Calculated properties

PET-OMat-S (machine-learned potential) run on ScNiAs in No. 216, -1% biaxial strain in the (001) plane finished: lattice thermal conductivity (κxx + κyy + κzz)/3 at 300 K = 14.95 W/(m·K), κ_lat ⊥ c at 300 K = 15.18 W/(m·K), c-axis κ_lat at 300 K = 14.50 W/(m·K), κl,avg (300 K, no isotope scattering) = 15.41 W/(m·K)
PET-OMAD-S (machine-learned potential) run on GaAlP2 in P3m1, +1.2% shear strain between [1-100] and [0001] finished: lattice thermal conductivity (κxx + κyy + κzz)/3 at 300 K = 42.14 W/(m·K), κ_lat ⊥ c at 300 K = 45.57 W/(m·K), c-axis κ_lat at 300 K = 35.27 W/(m·K), κl,avg (300 K, no isotope scattering) = 43.08 W/(m·K)
PET-MAD-S 1.6 (machine-learned potential) run on zinc-blende SnSi finished: lattice thermal conductivity (κxx + κyy + κzz)/3 at 300 K = 51.01 W/(m·K), κl,avg (300 K, no isotope scattering) = 58.23 W/(m·K)
r2SCAN meta-GGA run on BeAg2PbS4 in I-4 (remark: doubtful) finished: lattice thermal conductivity (κxx + κyy + κzz)/3 at 300 K = 1.015 W/(m·K), c-axis κ_lat at 300 K = 0.864 W/(m·K), κl,avg (300 K, no isotope scattering) = 1.018 W/(m·K)
DFT (PBEsol) run on zinc-blende HgSe in F-43m finished: lattice thermal conductivity (κxx + κyy + κzz)/3 at 300 K = 1.492 W/(m·K), κl,avg (300 K, no isotope scattering) = 1.496 W/(m·K) [expt.: thermal conductivity 1 W/(m K) (300 K)]
PET-MAD-S 1.6 (machine-learned potential) run on AlB4N5 in No. 82, +4.5% biaxial strain in the (001) plane finished: lattice thermal conductivity (κxx + κyy + κzz)/3 at 300 K = 99.68 W/(m·K), κ_lat ⊥ c at 300 K = 97.95 W/(m·K), c-axis κ_lat at 300 K = 103.2 W/(m·K), κl,avg (300 K, no isotope scattering) = 106.0 W/(m·K)
PET-OMAD-S+D3(BJ) (machine-learned potential) run on eitelite Na2MgC2O6 finished: lattice thermal conductivity (κxx + κyy + κzz)/3 at 300 K = 3.777 W/(m·K), κ_lat ⊥ c at 300 K = 3.908 W/(m·K), c-axis κ_lat at 300 K = 3.515 W/(m·K), κl,avg (300 K, no isotope scattering) = 3.785 W/(m·K)
DFT (PBEsol) run on GeO2 in Fddd finished: lattice thermal conductivity (κxx + κyy + κzz)/3 at 300 K = 31.17 W/(m·K), κ_lat ⊥ c at 300 K = 32.04 W/(m·K), c-axis κ_lat at 300 K = 29.43 W/(m·K), κl,avg (300 K, no isotope scattering) = 32.12 W/(m·K) [expt.: GeO2 (P42/mnm): thermal conductivity 52.9 W/(m K) (film, 1100 nm, along c, 300 K, time-domain thermoreflectance)]